First-principles data

* Mn4GeSiC2 (P-6m2, No. 187): DFT-r2SCAN largest sphere-integrated spin magnetic moment 2.04 μ_B, splitting between spin-up and spin-down bands averaged over the top 1 eV of filled states 0.006 eV, average spin splitting in the lowest 1 eV of unoccupied states 0.022 eV, maximal spin polarization P of the charge current 0.0 %, energy difference E_non-AM − E_AM between the most stable non-altermagnetic and altermagnetic orders 14 meV per magnetic atom
* GdKSe2 (R-3m, No. 166): r2SCAN+rVV10 largest sphere-integrated spin magnetic moment 6.99 μ_B
* In2PdTi3 (P4/mmm, No. 123): DFT-r2SCAN largest sphere-integrated spin magnetic moment 1.10 μ_B
* AgCeAs2 (P4/nmm, No. 129): DFT-r2SCAN largest sphere-integrated spin magnetic moment 0.78 μ_B [measured: AgCeAs2 (orthorhombic HfCuSi2 derivative, Pbcm): ordered moment = 1 μB (powder, for Ce, neutron diffraction)]
* CrSrF5 (P21/c, No. 14): r2SCAN+U largest sphere-integrated spin magnetic moment 2.36 μ_B, energy difference E_non-AM − E_AM between the most stable non-altermagnetic and altermagnetic orders 0.0 meV per magnetic atom
* Ni9Fe2V (P4/mmm, No. 123): DFT-r2SCAN largest sphere-integrated spin magnetic moment 3.25 μ_B
* C10H8MnN14 (P-1, No. 2): r2SCAN+rVV10 largest sphere-integrated spin magnetic moment 4.12 μ_B
* FeP3O9 (P212121, No. 19): r2SCAN+U largest sphere-integrated spin magnetic moment 4.10 μ_B, splitting between spin-up and spin-down bands averaged over the top 1 eV of filled states 0.010 eV, average spin splitting in the lowest 1 eV of unoccupied states 0.00 eV, energy difference E_non-AM − E_AM between the most stable non-altermagnetic and altermagnetic orders 0.2 meV per magnetic atom